crystal & space group & system & method & remark & result & experiment \\
\hline
trigonal Ti4CO2 & P-3m1, #164 & - & r2SCAN+rVV10 & - & enthalpy of formation -1.8 eV per atom & - \\
double perovskite La2MgGeO6 & - & - & r2SCAN meta-GGA & - & volume 12 Å^3/atom & - \\
monoclinic BiTa2S7 & P21/m, #11 & - & r2SCAN+rVV10 & - & crystal density 5.94 g cm⁻³; decomposition energy ΔE_d (compound minus competing phases) 63 meV atom⁻¹; atomisation energy per atom 4.89 eV per atom; N(E_F) 0.14 per eV per atom & - \\
hexagonal KCuTe & P63/mmc, #194 & - & derived from VASP (r2SCAN) and from the RPA on formation and cohesion (on r2SCAN's orbitals) & - & RPA correction to the DFT formation energy -0.04 eV per atom & - \\
TiNi2Si2Bi & Pmn21 & - & r2SCAN meta-GGA & - & magnetization M 0.0 μB per atom & - \\
Tl2Se & P63/mmc & - & r2SCAN+rVV10 & - & exfoliation energy per unit area 21.0 meV/Å^2; monolayer ionization potential 4.82 eV; net magnetic moment per unit area of a freestanding monolayer 0 μB per nm²; computed offset of the lowest direct gap above the band gap E_g in a free-standing single layer 0.19 eV; computed band gap shift of the free-standing single layer relative to the bulk 1.86 eV & - \\
tetragonal Co2NiSi & I-4m2, #119 & - & r2SCAN meta-GGA & - & largest local moment 1.54 Bohr magnetons; magnetisation μ_0M 0.75 T; abs(P(E_F)) 35 %; magnetic energy difference ΔE = E_other − E_FM (lowest-energy other order) 21 meV per magnetic atom & - \\
hexagonal Ta2Co3Si & P63/mmc, #194 & - & r2SCAN meta-GGA & the magnetic order is undecided & magnetization M 0.1 μB per atom & - \\
rhombohedral NiCoO3 & R3, #146 & - & r2SCANh & - & volume 9 Å^3/atom & - \\
monoclinic LaNbO3(O2) & P21/c, #14 & - & r2SCAN+rVV10 & - & crystal density 5.67 g cm⁻³; atomisation energy per atom 6.43 eV per atom & - \\
RuXeF7 & P21/c & - & HSE06 hybrid DFT & - & computed min. direct gap 3.51 eV & - \\
hexagonal MnRhSi & P-62m, #189 & - & r2SCAN meta-GGA & - & magnetization M 1.3 μB per atom & - \\
NaCrP2S6 & Fdd2 & (113) surface & r2SCAN meta-GGA & may be polar & E_surf 0.4 J/m² & - \\
hexagonal CrPt3Si2 & P-62m, #189 & - & r2SCAN meta-GGA & - & rigidity modulus 70 GPa; modulus of elasticity 187 GPa & - \\
monoclinic boron trifluoride & P21/c, #14 & - & r2SCAN+rVV10 & - & volume 12 Å^3/atom & BF3 (P-1): volume 14.54 Å³/atom (diffraction) \\
rhombohedral ordered Mg0.5Hg0.5O & R-3m, #166 & - & r2SCAN+rVV10 & - & volume 13 Å^3/atom & - \\
triclinic Cr2Se2S & P-1, #2 & - & r2SCAN+rVV10 & the magnetic order is undecided & magnetization M 0.0 μB per atom & - \\
CuIn3Si2 & P63/mmc & - & r2SCAN meta-GGA & - & enthalpy of formation 0.2 eV per atom & - \\
SrZnSn5 & Cmc21 & - & r2SCAN meta-GGA & - & enthalpy of formation -0.2 eV per atom & - \\
tetragonal CuSnP & I-4, #82 & - & the learned potential PET-MAD, at its own relaxed structure and not DFT's & - & equilibrium volume predicted by a machine-learned interatomic potential 20.06 Å^3/atom; MLFF-predicted E_form after MLFF relaxation 0.149 eV per atom; ML-potential decomposition energy (negative if stable, all structures relaxed with the same potential) 240 meV atom⁻¹ & - \\
Y3CuAs2O2 & P63mc & - & r2SCAN+rVV10 & - & magnetization M 0.0 μB per atom & - \\
cubic NaLa2Os3O11 & Pn-3, #201 & - & r2SCAN meta-GGA & - & computed min. direct gap 0.24 eV & - \\
rhombohedral Al3VO7 & R3, #146 & - & r2SCAN meta-GGA & - & crystal density 3.86 g cm⁻³; decomposition energy ΔE_d (compound minus competing phases) 109 meV atom⁻¹; atomisation energy per atom 6.17 eV per atom & - \\
monoclinic Y3CuTe5 & Cm, #8 & - & r2SCAN meta-GGA & - & enthalpy of formation -1.4 eV per atom & - \\
tetragonal manganese monosilicide(111) & P4/mmm, #123 & - & r2SCAN meta-GGA & - & work function φ 3.9 eV & - \\
triclinic Al2RuO5 & P-1, #2 & - & r2SCAN meta-GGA & the magnetic order is undecided & largest local moment 1.21 Bohr magnetons; magnetisation μ_0M 0.28 T; magnetic energy difference ΔE = E_other − E_FM (lowest-energy other order) -8 meV per magnetic atom & - \\
cubic CuCoO2 & I213, #199 & - & r2SCAN+U & - & largest local moment 2.76 Bohr magnetons; magnetisation μ_0M 0.00 T; magnetic energy difference ΔE = E_other − E_FM (lowest-energy other order) -110 meV per magnetic atom & - \\
Ni2AlO4 & Fd-3m & (311) surface & r2SCAN meta-GGA & - & E_surf 1.6 J/m² & - \\
trigonal ScAlZrSe5 & P3m1, #156 & - & r2SCAN+rVV10 & - & enthalpy of formation -1.5 eV per atom & - \\
hexagonal K2MoCrAs2 & P-6, #174 & double counting: fixed, bands: r2scan, kelvin: 600 & r2SCAN+DMFT at 600 K with a fixed double counting, paramagnetic & - & DMFT gap in the paramagnetic phase 0.0 eV; maximum persistent local moment μ_loc (one Cartesian component, paramagnetic DMFT) 2.84 Bohr magnetons; largest unscreened (instantaneous) local moment along one axis within DMFT 3.21 Bohr magnetons & - \\
tetragonal ZnTa2N4 & P4122, #91 & - & r2SCAN meta-GGA & - & volume 12 Å^3/atom & - \\
rhombohedral (NH4)3Ta3Cl10 & R-3m, #166 & - & r2SCAN meta-GGA & - & volume 17 Å^3/atom & - \\